DFT results

| formula | space group | method | volume [Å³/atom] | measured |
|---|---|---|---|---|
| orthorhombic Ba<sub>3</sub>Al<sub>2</sub>Sn<sub>2</sub> | Immm | DFT (PBEsol) | 35 | volume = 35.41 Å³/atom (diffraction) |
| monoclinic IrB<sub>26</sub>N<sub>27</sub> | Cm | r2SCAN+rVV10 | 9 | - |
| tetragonal Sc<sub>2</sub>SiSe | I4<sub>1</sub>/amd | HSE06 hybrid DFT | 20 | - |
| AgMg15S16 | I4/mmm | r2SCANh | 18 | - |
| monoclinic Cs<sub>2</sub>SnSe<sub>3</sub> | C2/m | r2SCAN+rVV10 | 39 | volume = 41.20 Å³/atom (diffraction) |
| trigonal KBiGeTe<sub>3</sub> | P3m1 | r2SCAN meta-GGA | 34 | - |
| Ca3UN4 | I4/mmm | r2SCAN meta-GGA | 15 | - |
| tetragonal LiBeP | P4/nmm | r2SCAN meta-GGA | 13 | volume = 13.15 Å³/atom (diffraction) |
| rhombohedral Zr<sub>4</sub>Ta<sub>2</sub>C<sub>5</sub> | R-3m | r2SCAN meta-GGA | 13 | - |
| hexagonal SrZn<sub>4</sub>O<sub>5</sub> | P6<sub>3</sub>mc | r2SCAN meta-GGA | 13 | - |
| monoclinic PbAl<sub>2</sub>Ge<sub>2</sub>O<sub>8</sub> | P2<sub>1</sub>/c | r2SCAN+rVV10 | 14 | - |
| tetragonal Sr<sub>4</sub>Ti<sub>3</sub>IrO<sub>12</sub> | P4/m | HSE06 hybrid DFT | 12 | - |
| monoclinic Sb<sub>3</sub>AsTe<sub>6</sub> | P2<sub>1</sub>/m | r2SCAN+D4 | 34 | - |
| tetragonal K<sub>3</sub>VSe<sub>4</sub> | I-42m | r2SCAN+rVV10 | 39 | - |
| monoclinic ordered CdSnSb<sub>0.5</sub>As<sub>1.5</sub> | C2 | r2SCAN+rVV10 | 29 | - |
| InAsO3 | Pnma | r2SCAN+rVV10 | 12 | - |